First-principles data

HgBr2 (mercuric bromide) (C2/m)
functional: r²SCAN+rVV10
formation energy per atom: -0.5 eV atom⁻¹
experiment: HgBr2 (Cmc21): formation enthalpy -169 kJ/mol, or -0.585 eV per atom (at 298 K)